DFT results

According to r²SCAN, BaO₆PbTi₂ (space group I4mm) has a volume of 13 Å³/atom.

At the r2SCAN+rVV10 level, PbSeSnTe (space group P4/nmm) shows a volume of 30 Å³/atom.

According to r2SCAN+rVV10, CdRbS₃Tl (space group Cc) has a volume of 29 Å³/atom.

At the r2SCAN+rVV10 level, Cu2In2Te3S (space group C2) shows a volume of 27 Å³/atom.

At the PBEsol level, Mg₃Pd₄Ta₃ (space group P4/mmm) shows a volume of 16 Å³/atom.

According to HSEsol, Ge₁₅S₈Se₂₈Si₃ (space group Pmm2) has a volume of 25 Å³/atom.

At the r²SCAN level, B₄MgN₂Sc₂Zr (space group R-3m) shows a volume of 11 Å³/atom.

At the r2SCAN+rVV10 level, B₂F₇NO (space group P1) shows a volume of 12 Å³/atom.

According to r2SCAN+rVV10, K3VO4 (space group Pnma) has a volume of 18 Å³/atom. In experiments on K3VO4 (I-42m), the volume is 17.82 Å³/atom (diffraction).

At the r2SCAN+U level, Ni₅O₈ (space group P6₃mc) shows a volume of 10 Å³/atom.

At the r2SCAN+rVV10 level, FeO(OH) (iron oxyhydroxide) (space group R3m) shows a volume of 9 Å³/atom. Experimentally, FeO(OH) (Cmc21) has a volume of 9.31 Å³/atom (diffraction).

At the r²SCAN level, CuNaS₃Si (space group Cc) shows a volume of 20 Å³/atom.